Computed values

According to DFT (PBEsol), the vanadium aluminum boride VAlB [Cmcm] (at the lattice parameters of MoAlB) has a calculated band gap of 0.00 eV.

Experimentally, unstrained LiCl (rock salt, Fm-3m) has a band gap of 9.4 eV (mostly low-temperature values). According to HSE06@PBE, B1 LiCl (biaxially strained by +2.4% in the (001) plane) has a calculated band gap of 7.63 eV.

In experiments on unstrained Mg2Si (Fm-3m), the band gap is 0.77 eV (extrapolated to 0 K). According to DFT (PBEsol), antifluorite Mg2Si ([110] axis strained by -2.25%, remaining dimensions unchanged) has a calculated band gap of 0.00 eV.

Experimentally, AlN (wurtzite, P63mc) at ambient pressure has a band gap of 6.2 eV (300 K, direct). According to hybrid DFT (HSE06), wurtzite AlN [P63mc] (at 2 GPa) has a calculated band gap of 5.65 eV.

Experiment gives unstrained CaF2 (Fm-3m) a band gap of 12.0 eV (298 K). According to GW (G0W0@PBE), CaF2 [Fm-3m] (-1.5% biaxial strain in the (001) plane) has a calculated band gap of 10.66 eV.

Experiment gives BeO (P63mc) at ambient pressure a band gap of 10.6 eV. According to GW (G0W0@PBE), wurtzite BeO [P63mc] (at 5 GPa) has a calculated band gap of 10.66 eV.

At the GW (G0W0@PBE) level, intermetallic CaMg2Bi2 [P-3m1] shows a calculated band gap of 1.11 eV.

At the rSCAN level, the sodium zinc arsenide NaZnAs [P4/nmm] shows a calculated band gap of 0.92 eV.

When unstrained Cs2AgInBr6 (Fm-3m) is measured, the optical gap is 2.36 eV (powder, diffuse reflectance). According to hybrid DFT (HSE06), double perovskite Cs2AgInBr6 (at the lattice parameters of Cs2AgBiBr6) has a calculated band gap of 1.51 eV.

According to DFT (r2SCAN), cubic K3Bi [Fm-3m] (remark: doubtful) has a calculated band gap of 0.73 eV.

In the lab, Li2O (Fm-3m) shows a band gap of 8.0 eV. At the PBE+D3(BJ) level, the lithium oxide Li2O [Fm-3m] shows a calculated band gap of 5.25 eV.

At the DFT (PBE) level, NaNCO [R3m] shows a calculated band gap of 4.46 eV.

At the GW (G0W0@PBE) level, the indium aluminum antimonide InAlSb2 [P-4m2] shows a calculated band gap of 1.09 eV.

At the DFT (PBEsol) level, cubic Laves phase HfW2 (+1% strain applied along the [111] axis) shows a calculated band gap of 0.00 eV.

Experimentally, NbPt (phase not stated) has a band gap of 0 eV (a metal, no gap). At the r2SCAN+SOC level, intermetallic NbPt [P6_3/mmc] shows a calculated band gap of 0.00 eV.

According to HSE03, SnSiO4 [I-4] has a calculated band gap of 4.78 eV.